Computed values

formula & symmetry & system & lab value & method & remark & result \\
\hline
CoNi3 & I4/mmm & - & CoNi3 (alloy, Fm-3m): ordered moment 1.9 μB (for Co, neutron diffuse scattering) & r2SCAN & - & elastic stiffness constant C12 191.1 GPa; elastic stiffness constant C13 183.0 GPa; elastic stiffness constant C33 300.9 GPa; elastic stiffness constant C44 148.1 GPa; largest local magnetic moment (spin contribution) 1.964 Bohr magnetons; μ_orb of the most magnetic element 0.082 Bohr magnetons \\
NiFe3O6 & Cmmm & -3% uniaxial strain along [001] & - & HSE06 & - & calculated VBM–CBM gap 0.0 eV \\
TiHf2TaO8 & C222 & - & - & r2SCAN+D3(BJ) & not the ground state & largest local magnetic moment (spin contribution) 0.725 Bohr magnetons \\
CuFeS2 & I-4 & +3% uniaxial strain along [001] & - & SevenNet-0 (machine-learned potential) & - & strain energy 1.487 meV atom⁻¹; axial stress under uniaxial loading (tensile positive) 0.915 GPa \\
Hf2Te & C2/m & +1% biaxial strain in the (001) plane & - & PET-OMat-S (machine-learned potential) & - & volume 24 A^3/atom \\
Ru3CoAl4 & I4/mmm & +1.5% biaxial strain in the (110) plane & - & HSEsol & - & electronic DOS in a window of about ±0.2 eV centered on the Fermi energy 0.378 states/eV per atom \\
Ba3SrMg2Si4O14 & Cm & +3% uniaxial strain along [010] & - & rigid-ion Morse (force field) & - & strain energy 4.261 meV atom⁻¹; axial stress under uniaxial loading (tensile positive) 2.982 GPa \\
TiGeO4 & I-4m2 & - & - & RPA@r2SCAN & - & E_f -2.5 eV atom⁻¹ \\
In2B2PAs3 & Cm & -1.5% biaxial strain in the (010) plane & - & HSE06 & - & calculated VBM–CBM gap 0.4 eV \\
N-Nb2O5 & C2/m & -3.6% biaxial strain in the (001) plane & - & r2SCAN & doubtful: the cell isn't fully relaxed & strain energy 44.41 meV atom⁻¹; average in-plane stress (σxx + σyy)/2 (tensile > 0) -13.76 GPa \\
Mg4La4Zn3CdIn4 & P-43m & - & - & HSE06 & doubtful: differences from other cells or methods may come from unequal k-meshes, smearings or other settings & GH 17.63 GPa; Young's modulus (Voigt–Reuss–Hill average) 47.25 GPa; elastic stiffness constant C11 65.93 GPa; elastic stiffness constant C12 41.01 GPa; elastic stiffness constant C44 22.24 GPa \\
Sn5SSe4 & I4/m & - & - & PBEsol & - & volume 26 A^3/atom \\
Zr2NiAsP & P63/mmc & - & - & MACE-MPA-0 (machine-learned potential) & - & lowest optical-branch frequency at the BZ center (negative for an imaginary mode) 93.77 cm⁻¹ \\
AlNbCN & P-6m2 & - & - & PBEsol & - & E_f -0.7 eV atom⁻¹ \\
Mg3Pb4S7 & R-3m & - & - & SOGGA & doubtful: it includes the strain energy of another functional's geometry & E_f -0.9 eV atom⁻¹ \\
BiPOS2 & P4/nmm & at 2 GPa & - & LDA & - & volume 17 A^3/atom \\
VCoGe2 & P4/nmm & - & - & HSEsol & - & electronic DOS in a window of about ±0.2 eV centered on the Fermi energy 0.398 states/eV per atom \\
Cu2GeTe3 & Cm & Cm order & Cu2GeTe3 (diamond type): density 6.14 g/cm³ & r2SCAN & - & mass density 5.968 g/cc; average nearest-neighbor distance 2.560 Å; length of lattice vector a 7.386 Å; lattice parameter b 12.71 Å; unit-cell edge length c 7.324 Å; conventional-cell β 109.5 ° \\
NiCuIn & Imma & at 4.5 GPa & - & PET-OMat-S (machine-learned potential) & - & volume 14 A^3/atom \\
Ag2Au5 & R-3m & - & - & PBEsol & - & B0 159 GPa \\
ζ-Ta4C3 & - & - & - & r2SCAN+rVV10 & - & electronic DOS in a window of about ±0.2 eV centered on the Fermi energy 0.219 states/eV per atom \\
LuFeNO & P4/mmm & spins up-up-down-down & - & HSE06 & - & net spin moment 0.0 Bohr magnetons per atom \\
NpP & P6_3/mmc & - & - & HSE06 & - & calculated VBM–CBM gap 0.0 eV \\
Ca2LaPt2PdGa3 & Amm2 & - & - & PBEsol & - & volume 20 A^3/atom \\